First-principles data

[PET-OMat-S (machine-learned potential)] hexagonal Ti2SnN (#194): volume = 15 Å³ per atom
[PET-OMat-S (machine-learned potential)] TiCoIrPt (P4222): volume = 14 Å³ per atom
[HSE12] Magnéli phase violet tungsten oxide, +1.5% biaxial strain in the (001) plane: volume = 13 Å³ per atom [measured: unstrained W18O49 (P2/m): volume = 13.13 Å³/atom (diffraction)]
[HSE06] tetragonal MoCo4Al5 (#123), -1.2% biaxial strain in the (001) plane: volume = 12 Å³ per atom
[PET-OMat-S+D3(BJ) (machine-learned potential)] WSI4 (P-1): volume = 33 Å³ per atom
[PBEsol] orthorhombic Ag2Te3 (#43): volume = 29 Å³ per atom
[HSE06] trigonal Fr4K2ICl5 (#164), at 4 GPa: volume = 36 Å³ per atom
[GAM] monoclinic Hf6SiGe5 (#5): volume = 17 Å³ per atom
[LDA] trigonal Ca2PI (#156): volume = 31 Å³ per atom [measured: Ca2PI (R-3m): volume = 29.75 Å³/atom (diffraction)]
[PBEsol] MnAl2TiO6 (R3), +0.5% biaxial strain in the (0001) plane (remark: not the ground state): volume = 10 Å³ per atom
[rev-vdW-DF2] Sn2ZrS4Te2 (P-3m1): volume = 26 Å³ per atom
[PBEsol] Mn2SiGe (P21): volume = 12 Å³ per atom